First-principles data

Formula	Symmetry	Case	Method	Remark	Result	lab value
ZnY2Pd3	P4/mmm	-	PBEsol	-	V/N 18.4 Å³ per atom	-
CaMgCo$_4$	F$\bar{4}$3m	ε = +1.5% along [001], all other strain components zero	PBEsol	-	electronic DOS in a window of about ±0.2 eV centered on the Fermi energy 1.220 states/eV per atom; spin polarization near the Fermi level -74.97 %; largest atomic spin magnetic moment 1.495 μ_B; MAE per atom (> 0 for easy axis) 0.017 meV per atom; MAE per unit volume (positive for easy-axis anisotropy) 0.192 MJ/m³; orbital magnetic moment μ$_L$ of the most magnetic species 0.098 μ_B	-
Sn$_2$HfF$_8$	C2/m	under biaxial strain of +0.75% in the (001) plane	rev-vdW-DF2	-	E$_{strained}$ − E$_{unstrained}$ 0.193 meV per atom; average in-plane stress (tensile positive) 0.429 GPa	-
CV$_2$	P$\bar{3}$m1	-	PBEsol+DMFT	-	largest screened d-shell local moment in the paramagnetic phase 0.099 μ_B; max. instantaneous d moment 1.770 μ_B; mass enhancement m*/m 1.209	-
Hf$_3$Co$_4$Al	R$\bar{3}$m	-	HSE06	-	bulk modulus B 125 GPa	-
RhIn3	Pnma	-	HSE06	-	electronic DOS in a window of about ±0.4 eV centered on the Fermi energy 0.317 states/eV per atom	-
Ti$_4$CoCu$_8$Al$_3$	P4/mmm	-	EAM (force field)	doubtful: it relaxed to a cell whose proportions differ from the given one's by over 8%	Voigt–Reuss–Hill shear modulus 29.37 GPa; modulus of elasticity (Hill average) 79.13 GPa; C$_{11}$ 128.8 GPa; C$_{12}$ 62.56 GPa; C$_{13}$ 82.53 GPa; C$_{33}$ 83.80 GPa	-
CoPt$_5$Si$_3$	I$\bar{4}$m2	-	HSE12s	-	calculated energy gap 0.00 eV	-
Ru$_2$Ge$_3$	C2/c	-	r2SCAN	-	V/N 17.0 Å³ per atom	Ru2Ge3 (Pbcn): volume 15.11 Å³/atom (diffraction)
Au$_2$Cu$_3$NiBi$_2$	Amm2	-	r2SCAN+rVV10	-	formation energy 0.16 eV per atom	-
Fe$_2$PdNi$_5$	Pmmm	-	PBEsol	-	net spin moment 1.17 μ_B/atom	-
Y$_6$Ga$_2$O	Fm$\bar{3}$m	-	MACE-MPA-0 (machine-learned potential)	-	bulk modulus B 63 GPa	-